Calculated properties

Calculations on rhodium incorporated on the tungsten sublattice (Rh_W) in Ba₃W₂O₉ (space group R3̄c) (1/4 substitution) with HSE06 hybrid DFT (remark: doubtful) yield a calculated maximum bandgap in the neighbourhood of the Fermi energy of 2.416 eV.
Calculations on Cd5ZnS2Se4 (space group Cm) with PBEsol+D3(BJ)+U yield a calculated maximum bandgap in the neighbourhood of the Fermi energy of 0.711 eV and a calculated energy gap between occupied and unoccupied states of 0.711 eV.
In the lab, undoped Ba2WO5 (Pnma) shows a band gap of 3.9 eV (powder, UV-vis diffuse reflectance). Calculations on calcium incorporated on the tungsten sublattice (Ca_W) in Ba₂WO₅ (space group Pnma) (1/4 substitution) with HISS (remark: doubtful) yield a calculated maximum bandgap in the neighbourhood of the Fermi energy of 2.562 eV.
With DD-PBE0, we obtain for chlorine incorporated on the fluorine sublattice (Cl_F) (2-fold site) in NaAgTl₂F₆ (space group R3) (1/18 substitution) a calculated maximum bandgap in the neighbourhood of the Fermi energy of 5.344 eV and a calculated energy gap between occupied and unoccupied states of 5.344 eV.
Experiment gives undoped AgAlTe2 (I-42d) a band gap of 2.27 eV. Calculations on Hg substituting for Ag in AgAlTe2 (space group I-42d) (1 in 8) with HSE06 hybrid DFT (remark: doubtful) yield a calculated maximum bandgap in the neighbourhood of the Fermi energy of 1.242 eV, a net μ_spin per cell of 0.500 Bohr magnetons and a maximum atom-resolved spin moment of 0.148 Bohr magnetons.
With GAM, we obtain for a neutral gallium vacancy (V_Ga) (site 3 of 3) in ordered In₀.₁₂₅Ga₀.₃₇₅Al₀.₅Se (space group P3m1) (48-site supercell) a calculated maximum bandgap in the neighbourhood of the Fermi energy of 0.634 eV and a calculated energy gap between occupied and unoccupied states of 0.000 eV.
With HSE06 hybrid DFT, we obtain for Cl substituting for Se in CaLa2Se4 (space group I-42d) (1 in 16) a calculated maximum bandgap in the neighbourhood of the Fermi energy of 2.588 eV and a calculated energy gap between occupied and unoccupied states of 0.000 eV.
Calculations on ordered In₂.₅Ga₀.₅F₄ (space group I4̄) with DD-r2SCANH yield a calculated maximum bandgap in the neighbourhood of the Fermi energy of 3.850 eV and a calculated energy gap between occupied and unoccupied states of 3.850 eV.